- Mn3SSe2 (C2/m), +4.5% equibiaxial strain in (010): DFT (PBE) largest local spin magnetic moment μ_spin 4.158 Bohr magnetons
- NaVSe2 (R-3m): HSE06 hybrid DFT largest local spin magnetic moment μ_spin 1.843 Bohr magnetons
- CeCrAsS (P4/nmm): DFT (PBE) largest local spin magnetic moment μ_spin 2.931 Bohr magnetons
- MnZnO2 (P3m1), AFM stacking of FM (10-11) layers: PBE+U largest local spin magnetic moment μ_spin 4.404 Bohr magnetons
- TlCuAl2O4 (P-6m2): HSE06+D3(BJ)-ATM largest local spin magnetic moment μ_spin 0.215 Bohr magnetons
- Ge2VBiS5 (P3m1): rVV10 largest local spin magnetic moment μ_spin 1.820 Bohr magnetons
- MoVSe4 (P-6m2): DFT (PBEsol) largest local spin magnetic moment μ_spin 0.755 Bohr magnetons
- Cr3ReSi4 (R3): LAK (remark: doubtful) largest local spin magnetic moment μ_spin 1.851 Bohr magnetons
- HgCo5F12 (Cmmm): r2SCAN meta-GGA largest local spin magnetic moment μ_spin 2.790 Bohr magnetons
- AgCoSn2O6 (C222): r2SCAN meta-GGA largest local spin magnetic moment μ_spin 2.960 Bohr magnetons
- YBi3Cr4O14 (R-3m): PBE+U largest local spin magnetic moment μ_spin 2.630 Bohr magnetons
- LiCu2VO3 (Pnnm): r2SCAN meta-GGA largest local spin magnetic moment μ_spin 1.460 Bohr magnetons
- KCoAs3O9 (Cc): r2SCAN meta-GGA largest local spin magnetic moment μ_spin 2.720 Bohr magnetons
- LuMn4P12 (Im-3): DFT (PBE) largest local spin magnetic moment μ_spin 1.310 Bohr magnetons
- MnBr2 (C2/m): DFT-LDA largest local spin magnetic moment μ_spin 4.691 Bohr magnetons; vs experimental value: MnBr2 (CdI2 type, P-3m1): ordered moment = 5 μB (for Mn)
- BiVBr6, 2D form, uniaxial strain of +1% parallel to the shortest primitive vector: HSE06 hybrid DFT largest local spin magnetic moment μ_spin 1.925 Bohr magnetons
- MgLa2Co4Ge4 (Cmcm): DFT (PBE) largest local spin magnetic moment μ_spin 0.000 Bohr magnetons
- Sc2Co3As4 (I4/mmm): DFT (PBE) largest local spin magnetic moment μ_spin 0.000 Bohr magnetons
- HfVN2 (P4/mmm), moments aligned ferromagnetically: DFT (PBEsol) (remark: doubtful) largest local spin magnetic moment μ_spin 0.830 Bohr magnetons
- V7MnO12F4 (Amm2): PBE+U largest local spin magnetic moment μ_spin 4.540 Bohr magnetons
- MnVO2F2 (Ama2): r2SCAN meta-GGA largest local spin magnetic moment μ_spin 4.450 Bohr magnetons
- antiperovskite Mn3PdN, moments aligned ferromagnetically: HSE06 hybrid DFT largest local spin magnetic moment μ_spin 3.918 Bohr magnetons
- hexagonal Gd2O2S (P-3m1): LAK largest local spin magnetic moment μ_spin 6.703 Bohr magnetons; vs experimental value: ordered moment = 6.78 μB (powder, for Gd, 1.8 K, magnetisation plateau above 12 T)
- MoVS2Se2 (P3m1), -2.4% equibiaxial strain in (0001): PBE+D3(BJ) largest local spin magnetic moment μ_spin 0.670 Bohr magnetons, elastic strain energy 15.58 meV atom⁻¹, average in-plane stress (σxx + σyy)/2 (tensile > 0) -5.825 GPa